When RbSnCl3 [Pnma] is calculated with r2SCAN+rVV10, the magnetization M is 0.00 Bohr magnetons per atom. When LaThAu2 [Amm2] is calculated with r2SCAN meta-GGA, the crystal density is 11.73 g/cm³, the energy above the convex hull of competing phases is 17 meV atom⁻¹, the E_coh is 4.95 eV/atom and the total density of states (TDOS) at EF is 0.85 per eV per atom. When the (100) surface of ZrIr2Zn [Fm-3m] is calculated with r2SCAN meta-GGA, the surface formation energy is 2.46 J/m2. We ran HSE06+D3 on SnS2Br2 [P21/c] and found that its volume is 25.4 Å³ per atom. When ZrTaSe4 [P2/m] is calculated with r2SCAN+rVV10, the formation energy per atom is -1.22 eV/atom. We ran DFT (PBEsol) on NpAl2 [Fd-3m] and found that its ΔE(f → empty bands) in the Hubbard-I limit is 0.2 eV. We ran r2SCAN+rVV10 on Tl2TaOF5 [Cm] and found that its volume is 16.3 Å³ per atom. We ran learned potential, on a structure that it relaxed and DFT didn't on the (110) surface of NiGe2 [Cmce] and found that its H adsorption energy from a machine-learned potential (structure relaxed with the same potential) is -0.04 eV, its CO adsorption energy from relaxation with a machine-learned potential is -1.08 eV and its adsorption energy difference E_ads(H) − E_ads(CO) from MLIP relaxations is 1.04 eV. When LiBaPtGe [P21/m] is calculated with DFT (PBE), the magnetization M is 0.00 Bohr magnetons per atom. When tantalum-doped WS2 with a dopant concentration of 10^17.1 cm⁻³, annealed at 425 °C after growth at 600 °C, an anion share of 0.3 and a hydrogen partial pressure of 10^−3.5 bar is calculated with VASP (PBEsol) (remark: hydrogen from H2 or its compound with the anion, whichever gives it the lower chemical potential), the common logarithm of the number of holes per cubic centimeter is 16.87 and the chemical-potential supersaturation is -1.26 eV. When Cs4Au7Sn2 [R-3m] is calculated with DFT (PBE), the volume is 32.9 Å³ per atom. When Cs4Au7Sn2 (R-3m) is measured, the volume is 30.41 Å³/atom (diffraction). We ran VASP (PBEsol with hybrid band edges) on zinc-doped GaSb with a dopant concentration of 10^20.03 cm⁻³, annealed at 400 °C after growth at 675 °C, an anion share of 0.85 and a hydrogen partial pressure of 10^−3 bar (remark: in holes, at the solubility limit) and found that its log10 of the doping limit in cm⁻³ is 20.42. When K2MoO4 [C2/m] is calculated with r2SCAN meta-GGA, the calculated direct gap Eg^dir is 4.94 eV. When SiC: 4H-SiC with 2 Cl and 1 H added, in charge state +2, structure 190da1 is calculated with our DFT code (PBEsol), the E − E_start is 1.08 eV. We ran golden rule with model ε(q) on k·p from HSE with spin-orbit coupling, exact exchange interpolated by composition on AlIn3Sb4 (ε = +1.6%) and found that its log₁₀ of the direct e-e-h Auger–Meitner coefficient Cn is -28.86 cm⁶/s. When WSe2:Nb (N_Nb = 10^20.7 cm⁻³, T_growth = 650 °C, anion share = 0.3) is calculated with VASP (PBEsol), the common logarithm of the number of holes per cubic centimeter is 20.70, the acceptor ionization energy EA is 0.0789 eV and the chemical-potential supersaturation is -0.135 eV. We ran our DFT code (r2SCAN) on 1% CdTe-alloyed ZnTe:As (N_As = 10^17.4 cm⁻³, T_growth = 950 °C, anion share = 0.5) and found that its common logarithm of the number of holes per cubic centimeter is 18.45 and its chemical-potential supersaturation is -1.07 eV. We ran r2SCAN meta-GGA on the (10-11) surface of Ba2ScRh3 [R-3m] (another cut) and found that its surface formation energy is 0.54 J/m2. When ZnTe:Li (N_Li = 10^20.5 cm⁻³, T_growth = 1000 °C, anion share = 1) is calculated with HSE (33% exact exchange) defect energies in mass action (remark: in holes, at the solubility limit), the log10 of the doping limit in cm⁻³ is 19.73. We ran our DFT code (PBE) on Fe Σ3(111) GB + Ta + Zr and found that its GB segregation energy is -1.15 eV per solute and its grain boundary expansion is 1.57 Å. We ran HSE06 defect energies in mass action on a 4H-SiC crystal grown in hydrogen (10^−1 bar, 2000 °C, anion share 1) with Al incorporated at 10^20.2 cm⁻³ and then heat-treated at 1200 °C (remark: hydrogen from H2 or its compound with the anion, whichever gives it the lower chemical potential) and found that its common logarithm of the number of holes per cubic centimeter is 19.21, its log₁₀(compensating charge density/cm⁻³) is 17.4 and its chemical-potential supersaturation is 0.103 eV. When Mg2Zr [P63/mmc] is calculated with r2SCAN meta-GGA, the max. atomic moment is 0.86 μ_B, the volume magnetization μ0M is 0.24 T, the magnitude of the spin polarisation P at the Fermi energy is 17 % and the energetic preference for ferromagnetism over the lowest-lying alternative ordering is 54 meV per magnetic atom. We ran r2SCAN+rVV10 on the (11-20) surface of BaMg2Bi2 [P-3m1] and found that its surface formation energy is 0.64 J/m2. We ran our DFT code (r2SCAN) on niobium-doped MoS2 with a dopant concentration of 10^19 cm⁻³, annealed at 425 °C after growth at 900 °C, an anion share of 0.4 and a hydrogen partial pressure of 10^−3.5 bar (remark: hydrogen from H2 or its compound with the anion, whichever gives it the lower chemical potential) and found that its common logarithm of the number of holes per cubic centimeter is 18.46, its log10 of the solubility limit in cm⁻³ is 20.45 and its chemical-potential supersaturation is -0.749 eV.